Calculated properties

crystal; space group; case; functional; remark; result; expt.
(11-20) ordered MnS₀.₅Te₀.₅ surface; R3m; 6.3 Å thick; PBEsol; -; net magnetization 2.33 μB/atom; -
AlGa₂Li₃S₆; C2; sheet, thickness of 3 layers; LDA; -; E_vac − E_VBM 6.79 eV; -
ordered Cd₀.₂₅Zn₀.₇₅O; P3m1; with +0.75% equibiaxial strain applied parallel to (0001); HSE06+D3(BJ); -; "calculated largest gap near EF 1.681 eV; calculated gap between the highest occupied and lowest unoccupied levels 1.681 eV"; Cd0.25Zn0.75O (alloy, P63mc): band gap 2.46 eV (film, near-band-edge luminescence)
(11-20) GaInS₃ surface; R3c; 12.7 Å thick; PBE; -; E_vac − E_VBM 6.60 eV; -
CoFe; Cmmm; -; MEAM (force field); -; mean atomic volume 11.4 Å^3/atom; CoFe (Pm-3m): volume 11.66 Å³/atom (diffraction)
As₂O₈Sr₃; R-3m; neutral V_O (2-fold site), pure-element reservoirs, 52-atom supercell; MACE-MPA-0+D3(BJ) (machine-learned potential); -; energy of formation 3.04 eV; -
GeSb₂Se₂Te₂; R3m; -; HSE03; doubtful: the step to a band edge, which was taken from another method's bands, may not hold here; calculated band gap 0.59 eV; -
(11-20) ordered InP₀.₅As₀.₅ surface; R-3m; 3.9 Å thick; PBEsol; -; electronic density of states near the Fermi level (within about 0.2 eV) 0.314 states/eV per atom; -
(1 0 0) ordered Hf₀.₅Ti₀.₅O₂ surface; P-42₁m; 7.1 Å thick; PBEsol; -; "mean nearest-neighbor separation 1.906 Å; slab thickness between the outermost nuclei 6.707 Å; minimum interatomic distance 1.804 Å"; -
NbSe₄W; Cm; sheet, 1 ML; MACE-MPA-0 (machine-learned potential); doubtful: it includes the strain energy of another functional's geometry; formation energy per atom -0.73 eV atom⁻¹; -
Ge₂HfN₈Si₃; Pm; -; r2SCAN+D3(BJ); -; "average high-frequency dielectric constant 4.782; n_avg (long-wavelength limit, mean over directions) 2.187"; -
BiGeSb₃Te₇; P3m1; neutral V_Sb (site 2 of 3), supercell size: 36 atoms; LAK; doubtful; "total magnetic moment per cell 0.110 μ_B; maximum spin magnetic moment on a single atom 0.007 μ_B"; -
Na2LiN3O6; Imm2; -; PBE+D3(BJ); doubtful: the cell and its end members may not have kept one structure; ΔH_mix relative to NaNO₂ (Imm2) and LiNO₂ (Imm2) 11.12 meV per atom; -
AsBeNa; P6₃/mmc; Fe_Be, 1/8 substitution; PBEsol; -; "total magnetic moment per cell 3.96 μ_B; maximum spin magnetic moment on a single atom 2.901 μ_B"; -
Zr3CN2; I4/mmm; (001) surface, 6.9 Å film; PBEsol; -; E_vac − EF 2.42 eV; -
ordered Ge₁.₅Si₁.₅N₄; R3; neutral Ge_Si, pure-element reservoirs, 28-atom supercell; MACE-MPA-0 (machine-learned potential); -; energy of formation 2.26 eV; -